DFT results

tetragonal tungsten disilicide, (110) surface, 9.1 Å film; DFT-PBE; electron work function 4.32 eV [lab value: WSi2 (I4/mmm): work function = 4.62 eV]
ZrTiW2N2 in Amm2, (010) surface, 14.1 Å film; DFT (r2SCAN) (remark: doubtful: the cells may differ in a second way, such as a distortion that only some of them made, so their differences needn't come from the stated change); electronic density of states near the Fermi level (within about 0.2 eV) 0.578 states/eV per atom
NaBiSSe in R3m, (11-20) surface, 8.2 Å film; HSE06@PBE; calculated min. direct gap 2.472 eV
W4SeTe7 in P3m1, neutral W vacancy (site 4 of 4), 36-atom cell; rVV10; average outward displacement of the defect's nearest neighbors 0.024 Å; maximum host-atom displacement Δr_max 0.212 Å
CoNi2Si6 in P-3m1, zinc-on-nickel substitution (Zn_Ni), 1 in 8; PET-OMat-S (machine-learned potential); energy of substitution 2.88 eV
K4I2BrCl in I4/mmm; DFT-PBEsol (remark: doubtful: the cell and its end members may not have kept one structure); excess enthalpy over a mechanical mixture of Im-3m K4Br3Cl and Im-3m K4I3Cl 10.03 meV atom⁻¹
cubic gallium antimonide, (110) surface, 13.0 Å film; HSE06@PBE; calculated VBM–CBM gap 0.94 eV [lab value: bulk GaSb (zincblende, F-43m): band gap = 0.7 eV (300 K)]
ScAlN2 in Cm, Cd substituting for Al, under +1.5% of biaxial strain in the (10-10) plane ({211} on the underlying cubic axes), 1 in 9; DFT-PBE (remark: doubtful: it includes the strain energy of another functional's geometry); energy of substitution 4.54 eV
CaPd5 in P6/mmm, Sr substituting for Ca, 1 in 6; DFT-PBEsol; cell length a 5.270 Å; unit-cell edge length c 4.388 Å; average distance from the dopant site to its 18 nearest neighbors 3.319 Å; relative variation of the volume per atom 0.556 %
Hf2ZrTiO8 in C222; RPBE; calculated largest energy gap near the Fermi level 3.012 eV; calculated ε(lowest unoccupied) − ε(highest occupied) 3.012 eV
Cu2InAlO4 in P-3m1; DFT-PBEsol; cell length a 3.060 Å; unit-cell edge length c 11.52 Å; D_calc 5.916 g/cm3; avg. NN distance r_NN 1.891 Å; shortest interatomic distance 1.833 Å
CdHgSeTe in P3m1, (11-20) surface, 6.7 Å film; SevenNet-0 (machine-learned potential); E_surf 0.10 J/m²